{"formula": "half-Heusler ZrIrSb", "xc": "DFT-HSE06", "computed direct band gap [eV]": 2.57, "observed": "smallest direct gap = 1.9 eV (powder, diffuse reflectance)"}
{"formula": "tetragonal NaTl2VSe4", "sg": "I-42m", "xc": "DFT-HSE06", "computed direct band gap [eV]": 2.00}
{"formula": "triclinic Hg3ZnCl4", "sg": "P-1", "xc": "DFT-HSE06", "computed direct band gap [eV]": 2.76}
{"formula": "Mn(NH3)S", "sg": "P21/m", "xc": "r²SCAN+rVV10", "computed direct band gap [eV]": 2.61}
{"formula": "TlOCl", "sg": "Pmmn", "xc": "DFT-HSE06", "computed direct band gap [eV]": 2.20}
{"formula": "orthorhombic magnesium bromate", "sg": "Fdd2", "xc": "DFT-HSE06", "computed direct band gap [eV]": 5.74}
{"formula": "orthorhombic LiSrBi", "sg": "Pnma", "xc": "HSEsol", "computed direct band gap [eV]": 1.01, "computed band gap with SOC [eV]": 0.45, "density [g/cm3]": 5.99, "energy above the convex hull of competing phases [meV per atom]": -83}
{"formula": "rhombohedral CsCoFeO4", "sg": "R3", "xc": "DFT-HSE06", "computed direct band gap [eV]": 2.92, "density [g/cm3]": 3.73}
{"formula": "NbVF6", "sg": "R-3", "xc": "DFT-HSE06", "computed direct band gap [eV]": 1.54}
{"formula": "tetragonal MgTiH4", "sg": "P4/mmm", "xc": "DFT-HSE06", "computed direct band gap [eV]": 0.87}
{"formula": "cubic Rb3NaO", "sg": "Pm-3m", "xc": "DFT-HSE06", "computed direct band gap [eV]": 0.82}
{"formula": "TlTaO3", "sg": "Fd-3m", "xc": "DFT-HSE06", "computed direct band gap [eV]": 1.98, "density [g/cm3]": 9.50, "energy above the convex hull of competing phases [meV per atom]": -49}
{"formula": "cubic Cs2PbNiF6", "sg": "Fm-3m", "xc": "r²SCAN+U", "computed direct band gap [eV]": 4.67}
{"formula": "rhombohedral silver tantalate", "sg": "R-3c", "xc": "DFT-HSE06", "computed direct band gap [eV]": 3.51}
{"formula": "KYS2", "sg": "R-3m", "xc": "DFT-HSE06", "computed direct band gap [eV]": 4.11, "density [g/cm3]": 3.08}
{"formula": "monoclinic NaPS3", "sg": "P2_1", "xc": "DFT-HSE06", "computed direct band gap [eV]": 4.03}
{"formula": "rhombohedral Li5ZrN3", "sg": "R3m", "xc": "DFT-r2SCAN", "computed direct band gap [eV]": 2.53}
{"formula": "monoclinic Cs2Pb2(CO3)2(O2)", "sg": "C2/m", "xc": "DFT-r2SCAN", "computed direct band gap [eV]": 2.90}
{"formula": "hexagonal KLiBeF4", "sg": "P6_3", "xc": "DFT-HSE06", "computed direct band gap [eV]": 9.29}
{"formula": "rhombohedral LiCl·6H2O", "sg": "R-3", "xc": "r²SCAN+D3", "computed direct band gap [eV]": 5.48}
{"formula": "rhombohedral RbCN", "sg": "R3m", "xc": "DFT-HSE06", "computed direct band gap [eV]": 7.30}
{"formula": "rhombohedral sodium iodate", "sg": "R3c", "xc": "DFT-HSE06", "computed direct band gap [eV]": 3.83}
{"formula": "WSi2N4", "sg": "P63/mmc", "xc": "DFT-HSE06", "computed direct band gap [eV]": 3.00}
{"formula": "orthorhombic Cs3(NO2)2(N3)", "sg": "Imm2", "xc": "DFT-HSE06", "computed direct band gap [eV]": 4.48, "density [g/cm3]": 2.79, "energy above the convex hull of competing phases [meV per atom]": 44}
{"formula": "Cm2Zr3O9", "sg": "P1", "xc": "DFT-HSE06", "computed direct band gap [eV]": 4.47}
{"formula": "Li2HfTeO6", "sg": "R3", "xc": "r²SCANh", "computed direct band gap [eV]": 5.39, "density [g/cm3]": 6.57, "energy above the convex hull of competing phases [meV per atom]": -13}
{"formula": "HfONH", "sg": "P-421m", "xc": "DFT-HSE06", "computed direct band gap [eV]": 4.86}
{"formula": "orthorhombic RbK2BO3", "sg": "Pmmn", "xc": "DFT-r2SCAN", "computed direct band gap [eV]": 1.28}
{"formula": "rhombohedral CdS2O6", "sg": "R-3", "xc": "DFT-HSE06", "computed direct band gap [eV]": 5.43}
{"formula": "monoclinic Cd2P3Cl", "sg": "C2/c", "xc": "DFT-r2SCAN", "computed direct band gap [eV]": 1.93}
{"formula": "cubic CsAlTiO4", "sg": "F-43m", "xc": "DFT-HSE06", "computed direct band gap [eV]": 6.08}
{"formula": "monoclinic BaPbCu4O4", "sg": "P2/c", "xc": "DFT-HSE06", "computed direct band gap [eV]": 2.35}